Compound  Space group  System  Functional  Remark  Result  experimental value
ordered Mg0.5Zn0.5Cl2  P-4m2  +2% axial strain along [110] at fixed cross-section  HSE06@PBE  -  calculated minimum direct band gap 5.580 eV  -
Ba2SbVO6  Fm-3m  -  PET-OMat-S (machine-learned potential)  -  cell volume per atom 13.9 Å³/atom  -
CaZrO2I2  P4mm  at p = 1 GPa  PBE+D3(BJ)  -  a-axis length 3.792 Å; length of lattice vector c 8.909 Å; theoretical density 5.406 g cm⁻³; average nearest-neighbour interatomic distance 2.513 Å; min. Ca–1NN distance 2.353 Å; maximum first-shell bond length around calcium 2.353 Å  -
TiSn3S8  R-3m  at the lattice parameters of HfSn3S8  DFT-PBE  -  average nearest-neighbour interatomic distance 2.539 Å; avg. NN distance at the Ti site (6 neighbors) 2.498 Å  -
AlBN2  R3m  ε_biax = -2% in the (0001) plane  DFT (r2SCAN)  -  strain energy per atom 13.64 meV/atom; avg. in-plane stress (+ = tension) -13.27 GPa  -
Ba2PbSn3O9  P4/mmm  at p = 5 GPa  DFT (r2SCAN)  -  calculated bandgap energy 2.16 eV  -
PbSiC2  P3m1  ε_biax = -1% in the (10-10) plane  PW91  -  cell volume per atom 14.4 Å³/atom  -
Al3Ga3WO12  R3  -  DFT (LDA)  -  enthalpy of formation -2.71 eV per atom  -
Cs3YBr6  Fm-3m  -  DFT (LDA)  doubtful  orientationally averaged effective hole mass (harmonic average) 2.086 m_e  -
Ruddlesden-Popper Sr2SnO4  I4/mmm  +2% (001) biaxial strain, out-of-plane dimension fixed  GLLB-SC  -  orientationally averaged effective hole mass (harmonic average) 1.864 m_e  -
zinc-blende InP  F-43m  +0.75% uniaxial strain along [110]  GLLB-SC  -  effective mass of electrons 0.08 m_e  unstrained InP (zincblende, F-43m): electron mass 0.078 m_e
WNb3S8  P-6m2  ε_biax = +2% in the (0001) plane  DFT (LDA)  doubtful  D(E) averaged from about 0.4 eV below to about 0.4 eV above EF 0.529 states/eV per atom  -
ZrSiC2  P3m1  -  DFT (r2SCAN)  -  cell volume per atom 13.3 Å³/atom  -
Ta3PtSi4  Pm  -  MACE-MPA-0 (machine-learned potential)  doubtful: it relaxed to a cell whose proportions differ from the given one's by over 8%  Voigt–Reuss–Hill shear modulus 36.62 GPa; modulus of elasticity (Hill average) 103.3 GPa  -
ZnO  F-43m  -  SCAN  -  ν_VRH 0.346; longitudinal sound velocity vl (polycrystalline) 6.372 km s⁻¹; speed of sound (shear waves, polycrystal) 3.094 km s⁻¹; Debye temperature derived from elastic moduli 454.4 K  ZnO (P63mc): Poisson's ratio 0.36 (polycrystal, 298 K), longitudinal speed of sound 6.4 km/s (300 K), transverse speed of sound 2.84 km/s (Voigt-Reuss-Hill average of measured elastic constants); ZnO (zincite, P63mc): Debye temperature 410 K (polycrystal, 298 K, from elastic constants, 99% dense)
L12 ScGa3  Pm-3m  -  PET-OMat-S (machine-learned potential)  -  lowest ω_opt(Γ) (< 0 if imaginary) 122.6 1/cm  -
δ-MoN  P63mc  ε_biax = -2% in the (0001) plane  PET-OMat-S (machine-learned potential)  -  strain energy per atom 12.49 meV/atom; avg. in-plane stress (+ = tension) -10.14 GPa  -
L10 NiCu  P4/mmm  -2.4% biaxial strain in the (001) plane  DFT-PBE  -  cell volume per atom 11.1 Å³/atom  -
Mg4CdZnAs4  Pm  -  GLLB-SC  -  orientationally averaged effective hole mass (harmonic average) 0.398 m_e  -
Pr2PdO4  I4/mmm  at the lattice parameters of Pr2CuO4  DFT-PBEsol  -  total magnetic moment per atom 0.50 μ_B/atom  -
CoPtSi4  I41/amd  -  PW91  doubtful: it includes the strain energy of another functional's geometry  enthalpy of formation -0.42 eV per atom  -
Ni3Cu3Sb2  P-4m2  -  MACE-MPA-0 (machine-learned potential)  -  bulk modulus B 131 GPa  -
LaIn3  Pm-3m  -  MACE-MPA-0 (machine-learned potential)  -  longitudinal sound velocity vl (polycrystalline) 3.496 km s⁻¹; speed of sound (shear waves, polycrystal) 2.052 km s⁻¹; Debye temperature derived from elastic moduli 224.3 K  Debye temperature 170 K (AuCu3 type, calorimetric, specific heat)
SnGe3S2Se2  Pm  -  rev-vdW-DF2  -  orientationally averaged effective hole mass (harmonic average) 0.406 m_e  -